DFT results

At the r²SCAN+D3(BJ) level, Sc2CI2 (#166) (started as C2/m) shows a mean electron effective mass of 0.56 electron masses.

At the rev-vdW-DF2 level, ordered Al0.5Ga0.5Te (#129) (-1.5% biaxial strain in the (001) plane) (remark: doubtful: the k-mesh, or the interpolation on it, may be too coarse) shows a density of states within about 0.2 eV of the Fermi level of 0.446 states/eV per atom.

According to AM05, Co6BSnPb (#129) has a net magnetic moment of 0.16 μB per atom.

According to B1WC, InAl5As5Sb (#8) has a calculated band gap of 1.73 eV.

At the PBEsol level, Ta2RuGe2 (#127) shows a volume of 15.7 Å³ per atom.

According to PET-MAD-S 1.6 (machine-learned potential), TaW3C2N2 (Cm) has a shear modulus (Hill average) of 184.5 GPa, a Young's modulus (Hill average) of 458.8 GPa, a Poisson's ratio (Hill average) of 0.243, a longitudinal speed of sound in a polycrystal of 5.924 km/s, a transverse speed of sound in a polycrystal of 3.450 km/s and an elastic Debye temperature of 520.3 K.

At the SCAN0 level, corundum-type In2S3 (+1% uniaxial strain along [11-20]) shows a calculated band gap of 2.40 eV. Experimentally, unstrained In2S3 (I41/amd) has a band gap of 2.12 eV (powder, optical characterisation).

According to HSE06, Ba3La6CoNi2 (#162) has a formation energy of -0.04 eV per atom.